Computed values

Compound & Space group & System & Functional & Average volume per atom [Å3/atom] & experiment \\
\hline
ordered YHg0.75Zn0.25 & P4/mmm & at 8 GPa & DFT (LDA) & 21.1 & - \\
Mg3BN3 & P4/mmm & +0.8% biaxial strain in the (001) plane & optB88-vdW & 11.1 & unstrained Mg3BN3 (P63/mmc): volume 12.46 Å³/atom (diffraction) \\
Ti2SnS5Se & P3m1 & - & r²SCAN+D3(BJ) & 21.0 & - \\
Mo4C3 & Cmmm & - & DFT-r2SCAN & 11.2 & - \\
SbAlPAs & Cc & - & MACE-MPA-0 (machine-learned potential) & 23.8 & - \\
MoSi5C6 & P3m1 & - & AM05 & 10.7 & - \\
In3GaPAs3 & R3m & - & DFT-HSE06 & 26.4 & - \\
Cd2SnGeP4 & I-4 & +3.6% biaxial strain in the (100) plane & DFT-HSE06 & 24.8 & - \\